trigonal In2AlP2As [P3m1] was studied in HSE, where its calculated direct band gap equals 1.800 eV.
trigonal HfTiSnO6 [P312] (pressurized to 3 GPa) was studied in HISS, where its calculated direct band gap equals 5.009 eV.
Ca2Zn4S5Se [P3m1] was studied in evGW0@r²SCAN, where its calculated direct band gap equals 2.930 eV.
gamma-Ge3N4 [Fd-3m] was studied in HSE, where its calculated direct band gap equals 3.491 eV.
monoclinic ordered Hf0.2Ti0.8S2 [C2/m] was studied in rMS-RPBEl, where its calculated direct band gap equals 0.441 eV.
Within HSE, monoclinic Sc3In2AlN6 [P2/m] is found to have a calculated direct band gap of 2.130 eV.
rhombohedral B7N6P [R3m] was studied in GFN1-xTB (tight binding), where its calculated direct band gap equals 1.212 eV.
trigonal NaPbIrH6 [P3m1] was studied in GGA-PBEsol, where its calculated direct band gap equals 2.254 eV.
Within r²SCANh, Sr2CdP2 [P3m1] is found to have a calculated direct band gap of 1.055 eV.
Ag3SnF7 [Cm] was studied in LDA, where its calculated direct band gap equals 0.438 eV.
Within SCAN, rhombohedral CuSiAsS [R3m] is found to have a calculated direct band gap of 0.579 eV.
Within r²SCAN, SrCaAuAs [F-43m] (on the lattice of SrCaAuSb) is found to have a calculated direct band gap of 0.756 eV.
Within evGW@r²SCAN, wurtzite CdSe (-1% uniaxial deformation along [1-100]) is found to have a calculated direct band gap of 1.625 eV. When unstrained CdSe (α, P63mc) is measured, the band gap is 1.74 eV (298 K).
Cs2Li2Cd2Te3Se [C2] was studied in r²SCAN-L, where its calculated direct band gap equals 1.917 eV.
Within PBEsol0, Ba2STe [R3m] is found to have a calculated direct band gap of 3.352 eV.
Within DD-r²SCANH, cubic TlAt [Fm-3m] is found to have a calculated direct band gap of 2.672 eV.
orthorhombic FrPdH [Cmcm] was studied in HSE, where its calculated direct band gap equals 1.980 eV, its reciprocal of the direction-averaged inverse hole effective mass equals 1.529 m_0, its arithmetic mean of the Voigt and Reuss shear moduli equals 5.18 GPa, its aggregate Young's modulus Y (VRH) equals 14.00 GPa, its ν_H equals 0.352 and its speed of sound (longitudinal, polycrystalline) equals 1.879 km/s.
monoclinic Cu2HgSiSe2Te2 [C2] was studied in r²SCAN, where its calculated direct band gap equals 0.209 eV.
theta-Al2O3 (+2% biaxial strain parallel to (001), zero out-of-plane strain) was studied in r²SCAN, where its calculated direct band gap equals 5.410 eV. Measurements on unstrained Al2O3 (α, R-3c) find a band gap of 8.8 eV (300 K).
Within r²SCAN+D3(BJ)+SOC, monoclinic Rb2BaThSe4 [P2/m] is found to have a calculated direct band gap of 2.261 eV.
trigonal In5AlP4As2 [P3m1] was studied in HSE12s, where its calculated direct band gap equals 1.108 eV.
Within HISS, rhombohedral MgSc2SiO6 [R3] is found to have a calculated direct band gap of 7.596 eV.
Within HSE06+D3, monoclinic Li2TeIBr5 [Cm] (-2% uniaxial deformation along [100]) is found to have a calculated direct band gap of 2.860 eV, an E(ε) − E(0) of 1.239 meV atom⁻¹ and a uniaxial normal stress (compression negative) of -0.662 GPa.
orthorhombic ordered Sc0.4Al0.6N [Imm2] was studied in TPSSh, where its calculated direct band gap equals 3.457 eV.
Within HISS, orthorhombic HgBe3S2Se2 [Pmm2] (+0.8% (001) biaxial strain) is found to have a calculated direct band gap of 2.845 eV.
orthorhombic ordered Mg0.25Zn0.75O [Cmmm] (-1.2% uniaxial deformation along [100]) was studied in RS-DDH, where its calculated direct band gap equals 3.559 eV. In experiments on Mg0.25Zn0.75O (alloy, P63mc), the band gap is 3.83 eV (film, optical absorption).
tetragonal B2PN [P-4m2] was studied in B3PW91, where its calculated direct band gap equals 1.942 eV.
cubic CsRb2P [Fm-3m] (cell parameters taken from CsRb2As) was studied in HSE, where its calculated direct band gap equals 1.386 eV.
Within HISS, rhombohedral KNa2BiBr6 [R3] (+1.6% biaxial strain parallel to (0001), zero out-of-plane strain) is found to have a calculated direct band gap of 4.886 eV, an E(ε) − E(0) of 1.866 meV atom⁻¹ and a mean in-plane stress σ_∥ (positive = tensile) of 0.527 GPa.
monoclinic Ca4Si2Se7S [Pm] (+1.6% biaxial strain parallel to (100), zero out-of-plane strain) was studied in HSE, where its calculated direct band gap equals 3.362 eV.
orthorhombic AcBr2I [Cmcm] was studied in PBE0, where its calculated direct band gap equals 4.698 eV.
trigonal HfZr4S3Se7 [P3m1] was studied in rVV10, where its calculated direct band gap equals 0.887 eV.